First-principles data

According to r2SCAN+rVV10, monoclinic RuFeP₄(110) [No. 10] (9.7 Å thin film) has a surface energy of 1.91 J/m². At the HSE06 level, Ga5AlP5Sb [Pmm2] shows a calculated widest gap near the Fermi level of 1.508 eV and a calculated gap between filled and empty levels of 1.508 eV. According to HSE06, Br substituting for Se (next to 2 Cd and 2 Zn) in Cd2ZnSe3 [Imm2] (1 in 15) has a calculated widest gap near the Fermi level of 1.558 eV and a calculated gap between filled and empty levels of 0.000 eV. Experimentally, undoped Cd2ZnSe3 (alloy, P63mc) has a band gap of 1.99 eV (295 K, photoluminescence). According to PBEsol, a neutral V_Sr center (site 1 of 2) in orthorhombic RaSr₃S₄ [No. 65] (32-site supercell) has a net spin moment of the cell of 2 μB and a largest spin moment on one atom of 0.278 μB. According to HSE06+D3, monoclinic MoW₃S₄Se₄ [No. 6] has a density of 7.925 g/cm³, a mean distance to the nearest neighbour of 2.426 Å, a lattice constant a of 5.534 Å, a lattice constant b of 3.203 Å, a lattice constant c of 12.90 Å and a β of the conventional cell of 90.06 °. According to r2SCAN, a neutral Ga vacancy in FeNi6Ga [P4/mmm] (32-atom cell) has a mean outward shift of the defect site's first shell of neighbours of -0.042 Å and a largest shift of a host atom of 0.050 Å. At the r2SCAN level, a neutral V_Ge center (site 4 of 6) in monoclinic Sn₃Ge₇Si₂ [No. 5] (36-site supercell) shows a mean outward shift of the defect site's first shell of neighbours of -0.498 Å and a largest shift of a host atom of 2.150 Å. According to MVS, a Se_Sb center (site 2 of 2) in monoclinic B₆P₃AsSb₂ [No. 8] (on 1 of 12 sublattice sites) (remark: doubtful: the moment doesn't fit the electron count, so bands are partly filled on this k-mesh) has a calculated gap between filled and empty levels of 0.000 eV. At the rev-vdW-DF2 level, a 2D sheet of monoclinic BiSb₃SeTe₅ [No. 8] (thickness of 2 layers) shows a mean electron mass of 0.09 electron masses. At the PET-OMat-S (machine-learned potential) level, Cu2AlFeS4 [I-4] shows a shear modulus (Hill average) of 27.30 GPa, a Young's modulus (Hill average) of 72.76 GPa, a highest zone-centre vibration of the computed cell of 409.5 cm⁻¹, an energy of mixing from CuAlS2 and CuFeS2 in the I-42d structure of -3.047 meV/atom, a Poisson's ratio (Hill average) of 0.333 and a longitudinal speed of sound in a polycrystal of 5.365 km/s. According to TASK, monoclinic FeSeS(010) [No. 14] (5.5 Å thin film) has an ionization potential of 4.68 eV. At the HSE06 level, trigonal W₂MoSiC₄ [No. 156] shows a density of states within about 0.4 eV of the Fermi level of 0.371 states/eV per atom.